Pb1 Se3 Sn1 (space group R3m, rhombohedral), atomically thin sheet, 1 layer thick
functional: vdW-DF-cx
density of states within about 0.2 eV of the Fermi level: 0.363 states/eV per atom

Al1 Ga1 N1 P1 (space group Pmm2, orthorhombic), O(P) center, with 25% oxygen
functional: DFT-r2SCAN
density of states within about 0.4 eV of the Fermi level: 0.111 states/eV per atom

Bi1 F4 Na1 (space group R-3m, rhombohedral), Zn(Bi) center, 1 out of 4
functional: DFT (LDA)
substitution energy: 2.17 eV

LaGa2 (space group P6/mmm), neutral O interstitial, 24-atom cell, Ga-rich
functional: DFT (LDA)
remark: doubtful: it includes the strain energy of another functional's geometry
formation energy: -3.94 eV

Hg1 Sn1 Ti2, thin (110)-oriented layer, ~7 Å thick ({101} of the parent tetragonal lattice), outermost Hg replaced by Zn
functional: DFT-PBEsol
density of states within about 0.2 eV of the Fermi level: 0.984 states/eV per atom
spin polarisation near the Fermi level: -12.00 %
largest spin moment on one atom: 0.524 μB

Li2PtSb (space group F-43m), neutral Pt vacancy, 32-atom cell
functional: DFT-PBE
density of states within about 0.4 eV of the Fermi level: 0.312 states/eV per atom

Al1 O3 Sc1 (space group R-3c, rhombohedral)
functional: DFT-r2SCAN
remark: doubtful: the cell is unstable against strain in DFT
elastic constant C11: 218.9 GPa
elastic constant C12: 411.5 GPa
elastic constant C13: 92.83 GPa
elastic constant C33: 339.9 GPa
elastic constant C44: 112.3 GPa

PdCoO2 delafossite, (11-20) facet, thickness t = 7.0 Å
functional: DFT-PBEsol
work function: 4.68 eV
observed: PdCoO2 (R-3m): work function = 7.8 eV (single crystal, (0001) face, scanning tunnelling microscopy)